Calculated properties

Within r²SCAN, In2Au (Fm-3m) is found to have a centre wavenumber of the strongest Raman band of 115 cm^-1. WMgYNaO6 (P21) was studied in r²SCAN, where its centre wavenumber of the strongest Raman band equals 864 cm^-1, its area % of the strongest Raman peak equals 36, its absolute Raman efficiency of the dominant peak equals 260 ×10⁻⁹ per cm per sr, its summed Raman efficiency ΣS_i (all peaks) equals 710 ×10⁻⁹ per cm per sr and its mean optical dielectric constant equals 3.94. inverse spinel SnMg2O4 (Imma) was studied in r²SCAN, where its centre wavenumber of the strongest Raman band equals 656 cm^-1, its area % of the strongest Raman peak equals 47, its absolute Raman efficiency of the dominant peak equals 70 ×10⁻⁹ per cm per sr, its summed Raman efficiency ΣS_i (all peaks) equals 150 ×10⁻⁹ per cm per sr and its mean optical dielectric constant equals 3.24. Within r²SCAN, monoclinic ZrO2 (P21/c) is found to have a centre wavenumber of the strongest Raman band of 467 cm^-1, an area % of the strongest Raman peak of 17, an absolute Raman efficiency of the dominant peak of 150 ×10⁻⁹ per cm per sr, a summed Raman efficiency ΣS_i (all peaks) of 890 ×10⁻⁹ per cm per sr and a mean optical dielectric constant of 4.86. Experimentally, ZrO2 (phase not stated) has an electronic permittivity of 4.8 (from refractive index squared). CaBa2TeO6 (Fm-3m) was studied in r²SCAN, where its centre wavenumber of the strongest Raman band equals 745 cm^-1, its area % of the strongest Raman peak equals 53, its absolute Raman efficiency of the dominant peak equals 140 ×10⁻⁹ per cm per sr, its summed Raman efficiency ΣS_i (all peaks) equals 270 ×10⁻⁹ per cm per sr and its mean optical dielectric constant equals 3.68. γ-InSe (R3m) was studied in r2SCAN+rVV10 and r2SCAN, where its centre wavenumber of the strongest Raman band equals 114 cm^-1, its area % of the strongest Raman peak equals 90, its absolute Raman efficiency of the dominant peak equals 11000 ×10⁻⁹ per cm per sr, its summed Raman efficiency ΣS_i (all peaks) equals 12000 ×10⁻⁹ per cm per sr and its mean optical dielectric constant equals 7.23. When InSe (R3m) is measured, the electronic permittivity is 7 (layered, along c, reflectivity). Within r²SCAN, LuBiO3 (Pnma) is found to have a centre wavenumber of the strongest Raman band of 395 cm^-1, an area % of the strongest Raman peak of 25, an absolute Raman efficiency of the dominant peak of 580 ×10⁻⁹ per cm per sr, a summed Raman efficiency ΣS_i (all peaks) of 2300 ×10⁻⁹ per cm per sr and a mean optical dielectric constant of 5.32. NbYSr2O6 (P21/c) was studied in r²SCAN, where its centre wavenumber of the strongest Raman band equals 780 cm^-1, its area % of the strongest Raman peak equals 29, its absolute Raman efficiency of the dominant peak equals 95 ×10⁻⁹ per cm per sr, its summed Raman efficiency ΣS_i (all peaks) equals 330 ×10⁻⁹ per cm per sr and its mean optical dielectric constant equals 4.23. BiO4N (Aem2) was studied in r2SCAN+rVV10 and r2SCAN, where its centre wavenumber of the strongest Raman band equals 84 cm^-1, its area % of the strongest Raman peak equals 26, its absolute Raman efficiency of the dominant peak equals 420 ×10⁻⁹ per cm per sr, its summed Raman efficiency ΣS_i (all peaks) equals 1600 ×10⁻⁹ per cm per sr and its mean optical dielectric constant equals 4.05. Mo2NdTlO8 (P4/nnc) was studied in r²SCAN, where its centre wavenumber of the strongest Raman band equals 924 cm^-1, its area % of the strongest Raman peak equals 30, its absolute Raman efficiency of the dominant peak equals 390 ×10⁻⁹ per cm per sr, its summed Raman efficiency ΣS_i (all peaks) equals 1300 ×10⁻⁹ per cm per sr and its mean optical dielectric constant equals 3.98. Within r²SCAN, Al2CaO4 (P21/m) is found to have a centre wavenumber of the strongest Raman band of 450 cm^-1, an area % of the strongest Raman peak of 16, an absolute Raman efficiency of the dominant peak of 8.9 ×10⁻⁹ per cm per sr, a summed Raman efficiency ΣS_i (all peaks) of 56 ×10⁻⁹ per cm per sr and a mean optical dielectric constant of 3.08. orthorhombic Y2TiO5 (Pnma) was studied in r²SCAN, where its centre wavenumber of the strongest Raman band equals 798 cm^-1, its area % of the strongest Raman peak equals 18, its absolute Raman efficiency of the dominant peak equals 160 ×10⁻⁹ per cm per sr, its summed Raman efficiency ΣS_i (all peaks) equals 930 ×10⁻⁹ per cm per sr and its mean optical dielectric constant equals 4.13. Ca2MgAsP (Cmc21) was studied in r²SCAN, where its centre wavenumber of the strongest Raman band equals 208 cm^-1, its area % of the strongest Raman peak equals 22, its absolute Raman efficiency of the dominant peak equals 300 ×10⁻⁹ per cm per sr, its summed Raman efficiency ΣS_i (all peaks) equals 1400 ×10⁻⁹ per cm per sr and its mean optical dielectric constant equals 7.42. MoP (P-6m2) was studied in r²SCAN, where its centre wavenumber of the strongest Raman band equals 410 cm^-1. Within r²SCAN, GaInSiF6 (P3m1) is found to have a centre wavenumber of the strongest Raman band of 54 cm^-1, an area % of the strongest Raman peak of 38, an absolute Raman efficiency of the dominant peak of 50 ×10⁻⁹ per cm per sr, a summed Raman efficiency ΣS_i (all peaks) of 130 ×10⁻⁹ per cm per sr and a mean optical dielectric constant of 2.86. Al2Sr2GeO7 (P21) was studied in r²SCAN, where its centre wavenumber of the strongest Raman band equals 570 cm^-1, its area % of the strongest Raman peak equals 33, its absolute Raman efficiency of the dominant peak equals 44 ×10⁻⁹ per cm per sr, its summed Raman efficiency ΣS_i (all peaks) equals 130 ×10⁻⁹ per cm per sr and its mean optical dielectric constant equals 2.89. Within r²SCAN, MgInGaO4 (R3m) is found to have a centre wavenumber of the strongest Raman band of 598 cm^-1, an area % of the strongest Raman peak of 39, an absolute Raman efficiency of the dominant peak of 37 ×10⁻⁹ per cm per sr, a summed Raman efficiency ΣS_i (all peaks) of 96 ×10⁻⁹ per cm per sr and a mean optical dielectric constant of 3.67. Within r²SCAN, YCoC6N6 (P63/mmc) is found to have a centre wavenumber of the strongest Raman band of 2265 cm^-1, an area % of the strongest Raman peak of 27, an absolute Raman efficiency of the dominant peak of 170 ×10⁻⁹ per cm per sr, a summed Raman efficiency ΣS_i (all peaks) of 630 ×10⁻⁹ per cm per sr and a mean optical dielectric constant of 2.36. ZnMgSrF6 (P-31c) was studied in r²SCAN, where its centre wavenumber of the strongest Raman band equals 452 cm^-1, its area % of the strongest Raman peak equals 46, its absolute Raman efficiency of the dominant peak equals 6.9 ×10⁻⁹ per cm per sr, its summed Raman efficiency ΣS_i (all peaks) equals 15 ×10⁻⁹ per cm per sr and its mean optical dielectric constant equals 2.07. Within r²SCAN, Sn2Ni2NbSc (R3m) is found to have a centre wavenumber of the strongest Raman band of 226 cm^-1, an area % of the strongest Raman peak of 47, an absolute Raman efficiency of the dominant peak of 16000 ×10⁻⁹ per cm per sr, a summed Raman efficiency ΣS_i (all peaks) of 34000 ×10⁻⁹ per cm per sr and a mean optical dielectric constant of 20.89. AuAgY2O4 (P-6m2) was studied in r²SCAN, where its centre wavenumber of the strongest Raman band equals 606 cm^-1, its area % of the strongest Raman peak equals 30, its absolute Raman efficiency of the dominant peak equals 80 ×10⁻⁹ per cm per sr, its summed Raman efficiency ΣS_i (all peaks) equals 260 ×10⁻⁹ per cm per sr and its mean optical dielectric constant equals 4.87. Within r2SCAN+rVV10 and r2SCAN, RbAuBr4 (P21/c) is found to have a centre wavenumber of the strongest Raman band of 205 cm^-1, an area % of the strongest Raman peak of 40, an absolute Raman efficiency of the dominant peak of 5500 ×10⁻⁹ per cm per sr, a summed Raman efficiency ΣS_i (all peaks) of 14000 ×10⁻⁹ per cm per sr and a mean optical dielectric constant of 4.25. ordered In0.5Al0.5N (Pna21) was studied in r²SCAN, where its centre wavenumber of the strongest Raman band equals 592 cm^-1, its area % of the strongest Raman peak equals 38, its absolute Raman efficiency of the dominant peak equals 250 ×10⁻⁹ per cm per sr, its summed Raman efficiency ΣS_i (all peaks) equals 650 ×10⁻⁹ per cm per sr and its mean optical dielectric constant equals 5.49. BaCa2WN4 (Pmn21) was studied in r²SCAN, where its centre wavenumber of the strongest Raman band equals 431 cm^-1, its area % of the strongest Raman peak equals 12, its absolute Raman efficiency of the dominant peak equals 110 ×10⁻⁹ per cm per sr, its summed Raman efficiency ΣS_i (all peaks) equals 930 ×10⁻⁹ per cm per sr and its mean optical dielectric constant equals 4.83. Ga3AsS3 (Cm) was studied in r²SCAN, where its centre wavenumber of the strongest Raman band equals 201 cm^-1, its area % of the strongest Raman peak equals 30, its absolute Raman efficiency of the dominant peak equals 900 ×10⁻⁹ per cm per sr, its summed Raman efficiency ΣS_i (all peaks) equals 3100 ×10⁻⁹ per cm per sr and its mean optical dielectric constant equals 6.55. Within r²SCAN, Ruddlesden–Popper Sn2Ba3O7 is found to have a centre wavenumber of the strongest Raman band of 550 cm^-1, an area % of the strongest Raman peak of 49, an absolute Raman efficiency of the dominant peak of 110 ×10⁻⁹ per cm per sr, a summed Raman efficiency ΣS_i (all peaks) of 230 ×10⁻⁹ per cm per sr and a mean optical dielectric constant of 4.12. Within r²SCAN, ordered Mg0.75Zn0.25O (Cm) is found to have a centre wavenumber of the strongest Raman band of 358 cm^-1, an area % of the strongest Raman peak of 15, an absolute Raman efficiency of the dominant peak of 6.8 ×10⁻⁹ per cm per sr, a summed Raman efficiency ΣS_i (all peaks) of 44 ×10⁻⁹ per cm per sr and a mean optical dielectric constant of 3.09. ordered SnSe0.75S0.25 (Pm) was studied in r2SCAN+rVV10 and r2SCAN, where its centre wavenumber of the strongest Raman band equals 153 cm^-1, its area % of the strongest Raman peak equals 30, its absolute Raman efficiency of the dominant peak equals 43000 ×10⁻⁹ per cm per sr, its summed Raman efficiency ΣS_i (all peaks) equals 140000 ×10⁻⁹ per cm per sr and its mean optical dielectric constant equals 14.45. Cs2Sr2C3O9 (I213) was studied in r²SCAN, where its centre wavenumber of the strongest Raman band equals 1084 cm^-1, its area % of the strongest Raman peak equals 26, its absolute Raman efficiency of the dominant peak equals 34 ×10⁻⁹ per cm per sr, its summed Raman efficiency ΣS_i (all peaks) equals 130 ×10⁻⁹ per cm per sr and its mean optical dielectric constant equals 2.64. Ca4Al6O13 (I-43m) was studied in r²SCAN, where its centre wavenumber of the strongest Raman band equals 340 cm^-1, its area % of the strongest Raman peak equals 29, its absolute Raman efficiency of the dominant peak equals 14 ×10⁻⁹ per cm per sr, its summed Raman efficiency ΣS_i (all peaks) equals 47 ×10⁻⁹ per cm per sr and its mean optical dielectric constant equals 2.60. Within r²SCAN, Al2GeS (I-42d) is found to have a centre wavenumber of the strongest Raman band of 318 cm^-1, an area % of the strongest Raman peak of 77, an absolute Raman efficiency of the dominant peak of 7500 ×10⁻⁹ per cm per sr, a summed Raman efficiency ΣS_i (all peaks) of 9700 ×10⁻⁹ per cm per sr and a mean optical dielectric constant of 8.90. Within r²SCAN, Sn2Pt2NbY (Pmn21) is found to have a centre wavenumber of the strongest Raman band of 234 cm^-1, an area % of the strongest Raman peak of 32, an absolute Raman efficiency of the dominant peak of 7100 ×10⁻⁹ per cm per sr, a summed Raman efficiency ΣS_i (all peaks) of 22000 ×10⁻⁹ per cm per sr and a mean optical dielectric constant of 17.99.